At the MACE-MPA-0 (machine-learned potential) level, Ni4Pt3Ge3Si [P3m1] ((0001) biaxial strain, ε = -0.8%) shows a volume of 14.5 Å³ per atom.
According to DFT-PBE, ordered Mg0.5Zn0.5O [R3m] ((0001) biaxial strain, ε = +0.5%) has a volume of 12.4 Å³ per atom.
According to bond-order (force field), Cd3SeTe2 [P3m1] (at 4.5 GPa) has a volume of 28.7 Å³ per atom.
At the MACE-MPA-0 (machine-learned potential) level, Ag3In3SnSb [Pmm2] (+1.2% uniaxial strain along [010]) (remark: doubtful: it relaxed to a cell whose proportions differ from the given one's by over 8%) shows a volume of 24.3 Å³ per atom.
At the r²SCAN+SOC level, HfTi4CN4 [R3m] ((0001) biaxial strain, ε = -2.25%) shows a volume of 9.8 Å³ per atom.
According to DFT-PBEsol, ordered Sn0.5Ge0.5S [Pm] has a volume of 21.2 Å³ per atom.
At the DFT (LDA) level, low cristobalite (silica) shows a volume of 14.1 Å³ per atom. Experiment gives SiO2 (P41212) a volume of 14.36 Å³/atom (301 K, diffraction).
At the PET-MAD-S 1.6 (machine-learned potential) level, AlN (aluminum nitride) (under uniaxial strain of +2% in the [11-20] direction) shows a volume of 10.5 Å³ per atom. Experiment gives unstrained AlN (P63mc) a volume of 10.43 Å³/atom (diffraction).